First-principles data

GaP:Mg ([Mg] = 1.2×10¹⁶ cm⁻³, ε = +0.43%) by effective-mass theory with HSE06 parameters and dopant level (remark: the next with an even envelope) -> energy gap to the next level 24.8 meV
cubic potassium hexabromostannate(IV) by r2SCAN -> V/N 33 A^3/atom
BeGaAlTe4 (I-4), (102) surface by r²SCAN+rVV10 -> surface energy σ 0.6 J m-2
WSe2: monolayer WSe2 with 1 Au, 1 F and 2 W added, and 3 Se removed, structure c1a727 by our DFT code (PBEsol) -> ΔE vs. initial structure -0.55 eV
cubic potassium copper oxide K3CuO (Pm-3m, #221) by r²SCAN+rVV10 -> crystallographic density D_x 2.29 g/cm³, energy above the convex hull of competing phases 274 meV atom⁻¹, cohesive energy E_c 2.41 eV/atom
orthorhombic YPtSb (yttrium platinum antimonide) (Pnma, #62) by r2SCAN -> V/N 22 A^3/atom; vs measured: YPtSb (F-43m): volume = 23.05 Å³/atom (diffraction)
tetragonal ZrIr5AuAl3 intermetallic (I4/mmm, #139) by r2SCAN -> V/N 15 A^3/atom
(110)-oriented Nowotny–Juza LiCdAs surface by r²SCAN+rVV10 -> surface energy σ 0.7 J m-2
(001)-oriented tetragonal potassium molybdenum arsenide KMo2As2 surface (I4/mmm, #139) by r²SCAN+rVV10 -> surface energy σ 0.5 J m-2
tetragonal BaScSn intermetallic (I4/mmm, #139), face: (0 0 1) by r²SCAN+rVV10 -> Wulff-averaged surface energy 0.61 J m-2, relative area of the most exposed facet family in the Wulff construction 51 %, degree of flatness of the equilibrium particle shape 2.45, elongation of the equilibrium morphology 1, Wulff shape sphericity Ψ 0.80, formation energy of a 5-nanometer particle -0.499 eV/atom
monoclinic KClO3 (P21/m), (001) surface by band alignment in G0W0 (on r²SCAN's bands) -> quasiparticle ionisation energy (IE) from G_0W_0 8.77 eV, G0W0 electron affinity of the most stable surface -0.71 eV
Ba2SrPd2 (R-3) by r2SCAN -> crystallographic density D_x 5.57 g/cm³, cohesive energy E_c 3.33 eV/atom, N(E_F) 0.48 per eV per atom
LaSiI (P-3m1) by vdW-DF3-opt2 -> interlayer sliding barrier 1.46 meV/Å^2, barrier height for layer gliding (at the higher-barrier gap where there are two) 1.46 meV/Å^2
Cs2Pd3Bi (R-3m) by r2SCAN -> crystallographic density D_x 8.39 g/cm³, energy above the convex hull of competing phases 214 meV atom⁻¹, cohesive energy E_c 2.72 eV/atom, N(E_F) 0.33 per eV per atom
Si, doped with 10^15.3 cm⁻³ B, grown at 1100 °C by VASP (PBEsol with hybrid band edges) -> log₁₀ of the valence-band hole concentration in cm⁻³ 15.30, acceptor ionisation energy 0.0274 eV, log10 of the compensating charge concentration in cm⁻³ 12.22, supersaturation of the dopant -1.42 eV
rhombohedral ZrCl2 (zirconium(II) chloride) (R-3m, #166) by HSE06+D3 -> calculated band gap E_g 1.4 eV